At the rVV10 level, VYS4 (No. 2) (under 2 GPa) shows a V/N of 22.9 Å^3/atom.

At the r2SCAN level, CsCoS2 (Immm) (-3.6% uniaxial strain along [001], other dimensions held) shows a total magnetic moment per atom of 0.94 μB per atom.

According to PET-MAD-S 1.6 (machine-learned potential), GaSe (Pnnm) has a V/N of 26.6 Å^3/atom. Experimentally, GaSe (P63/mmc) has a volume of 24.13 Å³/atom (diffraction).

According to Stillinger-Weber (force field), Hg4Se3Te (Cm) has an isotropic shear modulus μ (Hill approximation) of 17.22 GPa, a modulus of elasticity (Hill average) of 46.22 GPa, a ν_VRH of 0.342, a longitudinal sound speed in the polycrystalline material of 2.953 km s⁻¹, a transverse acoustic velocity vT in polycrystalline form of 1.448 km s⁻¹ and a Debye temperature from elastic constants of 156.7 K.

According to TASK, InRh2Fe (No. 123) (under 12 GPa) has a density of states within about 0.2 eV of the Fermi energy of 0.554 states/eV per atom, an average Fermi velocity of 3.362 10⁵ m/s, a spin polarisation in the vicinity of the Fermi level of -47.09 % and a largest local magnetic moment (spin contribution) of 3.547 μ_B.

According to mBEEF, Nb3Ta4 (No. 139) has a formation enthalpy of 0.00 eV per atom.

According to LDA, AgPt3 (No. 123) has a density of states within about 0.2 eV of the Fermi energy of 1.459 states/eV per atom and an average Fermi velocity of 2.997 10⁵ m/s.

According to MS-B86bl, NaCsS (No. 187) has an average electron effective mass of 0.35 m₀.